First-principles data

At the GW (G₀W₀@r2SCAN) level, YAuOTe in Cmme (fixed YAuOSe cell) shows a calculated direct band gap of 0.506 eV. According to vdW-DF-C09, Cd4Mg3ZnS2Te6 in Cm (+1.5% shear strain between [010] and [100]) has a calculated direct band gap of 0.988 eV. In the lab, Cu2GeS3 (Cc) shows a band gap of 1.65 eV (powder, 295 K, quantum-efficiency edge). According to r2SCAN0, monoclinic Cu2GeS3 has a calculated direct band gap of 2.256 eV. According to TASK, ordered Si0.5Ge0.5 in P-6m2 (biaxially strained by +1.5% in the (10-10) plane) has a calculated direct band gap of 1.343 eV. At the TASK level, CHP5O3 in Cc shows a calculated direct band gap of 1.309 eV. At the v2-sregTM level, C3H6N10Se3 in P1 (P = 2 GPa) shows a calculated direct band gap of 0.468 eV. According to M06-2X, Zn6STe5 in P3m1 has a calculated direct band gap of 4.007 eV and an optical transition energy (median) of 8.233 eV. Measurements on SnO (P4/nmm) find a smallest direct gap of 2.27 eV. At the HSE06+D3(BJ) level, SnO in Pmn21 shows a calculated direct band gap of 2.561 eV.